Q: What does r2SCAN give for monoclinic CuV3O9 [#15]?
A: The ΔEf is -2.06 eV per atom.

Q: What does a fit to the RPA's screening (on r2SCAN's bands) give for monoclinic Cu2Ga2TeSe3 [#5]?
A: The screening parameter is 1.21 Å⁻¹.

Task: estimate the r2SCAN+rVV10 result for trigonal ZrCu2As2 [#164].
Answer: ΔEf -0.59 eV per atom

Task: estimate the r2SCAN+U result for tetragonal lithium chromium titanate [#91].
Answer: total magnetic moment per atom 0.00 μB/atom

Q: What does r2SCAN+rVV10 give for hexagonal Li2Ba2AgAsTe2 [#186]?
A: The ΔEf is -1.30 eV per atom.

Task: estimate the r2SCAN result for hexagonal Ti4SnSb3 [#194].
Answer: volume per atom 22.1 A^3/atom

Task: estimate the r2SCAN+U+rVV10 result for orthorhombic Cu3B2O6 [#65].
Answer: bulk elastic modulus 173 GPa

Task: estimate the r2SCAN result for cubic FeCoSb [#216].
Answer: bulk elastic modulus 145 GPa

Task: estimate the r2SCAN result for tetragonal MgPt2Sn3 [#115].
Answer: density 9.86 g/cc, formation energy ΔEcp relative to the most competing phases -3 meV per atom, cohesive energy (E_coh) 4.42 eV per atom and DOS at EF 0.28 per eV per atom

Q: What does r2SCAN give for a (0001) slab of rhombohedral Ca7SnTe8F48 [#160] (remark: perhaps lowered by a distortion)?
A: The specific surface energy is 0.36 J/m2.

Q: What does r2SCANh give for YAl3C3 [R3m]?
A: The ΔEf is -0.44 eV per atom.

Task: estimate the r2SCAN result for monoclinic LiCo3O6 [#12].
Answer: density 4.77 g/cc, formation energy ΔEcp relative to the most competing phases 51 meV per atom and cohesive energy (E_coh) 4.63 eV per atom

In the lab, ZrTiO4 (alloy, Pbcn) shows a band gap of 3.65 eV (diffuse reflectance at room temperature).
Q: What does r2SCAN give for monoclinic zirconium titanate [#3]?
A: The calculated minimum direct energy gap is 3.17 eV.

Q: What does r2SCAN give for a (100) slab of monoclinic gallium(III) sulfide [#12]?
A: The specific surface energy is 0.14 J/m2.

Task: estimate the RPA, on RPBE's structures result for a (001) slab of tetragonal Pt3Ga2Si4 [#139].
Answer: H adsorption energy (RPA) 0.07 eV, CO adsorption energy (RPA) -0.77 eV and RPA adsorption energy of H relative to that of CO 0.84 eV

Task: estimate the HSE06 result for monoclinic MgNiTi3SnO10 [#10].
Answer: volume per atom 11.7 A^3/atom

Q: What does r2SCAN give for tetragonal Ta8GeSiSb4N2 [#97]?
A: The ΔEf is -0.14 eV per atom.

Task: estimate the r2SCAN result for monoclinic ZrAs2O5 [#15].
Answer: total magnetic moment per atom 0.00 μB/atom

Q: What does r2SCAN+rVV10 give for As4S3 [R3m]?
A: The total magnetic moment per atom is 0.00 μB/atom.

Task: estimate the HSE06 result for cubic MgCd3Te4 [#215].
Answer: calculated E_gap 1.99 eV

Task: estimate the r2SCAN+U, scaled to measurement result for orthorhombic Tl2SrCdF6 [#51] (ion: Mn2+, site: Sr).
Answer: r²SCAN+U emission energy Eem of Mn²⁺ 2.15 eV

Task: estimate the r2SCAN+U result for Ca7Mn8Si17O48 [P1].
Answer: volume per atom 11.7 A^3/atom

Q: What does r2SCAN give for rhombohedral BaCaO2 [#166] (remark: without LO-TO splitting)?
A: The highest phonon wavenumber at q = 0 (without LO–TO splitting) is 437 cm^-1.

Q: What does r2SCAN give for cubic actinium phosphide [#225]?
A: The volume per atom is 31.5 A^3/atom.

Q: What does r2SCAN give for the (100) surface of Ba2SrVO4N [P21/c] (remark: on (100), next to Ba and O)?
A: The H2 dissociation barrier starting from the gas-phase molecule at the r2SCAN level is 0.09 eV, the r²SCAN barrier height ΔE‡ for dissociating adsorbed H2 is 0.21 eV, the transition-state energy ETS for dissociative adsorption of H2 (r²SCAN) is 0.09 eV and the dissociative chemisorption energy of H2 with fragments on neighbouring sites at the r²SCAN level is -0.28 eV.

Task: estimate the r2SCAN+rVV10 result for a (102) slab of orthorhombic LiCuSnTe2 [#62].
Answer: specific surface energy 0.35 J/m2

Q: What does r2SCAN+U give for rhombohedral CaNiO3 [#148]?
A: The total magnetic moment per atom is 0.00 μB/atom.

Q: What does r2SCAN give for trigonal Sc6Ta3C8 [#162] (remark: the magnetic order is undecided)?
A: The total magnetic moment per atom is 0.05 μB/atom.

Q: What does r2SCAN give for monoclinic Sc4Zr3Ta4C8 [#12] (remark: the magnetic order is undecided)?
A: The largest site-resolved magnetic moment is 0.09 Bohr magnetons, the saturation magnetization is 0.04 T and the magnitude of the spin polarisation P at the Fermi energy is 7 %.

Task: estimate the r2SCAN+rVV10 result for a (121) slab of orthorhombic K2ZnO2 [#72].
Answer: specific surface energy 0.58 J/m2

Q: What does r2SCAN+rVV10 give for tetragonal silicon disulfide [#137]?
A: The calculated E_gap is 1.90 eV.

As measured, SnGe7 (alloy, Fd-3m) has a band gap of 0.49 eV (film, 4 K, photoluminescence peak).
Task: estimate the HSE06 result for cubic SnGe7 [#215].
Answer: calculated E_gap 0.13 eV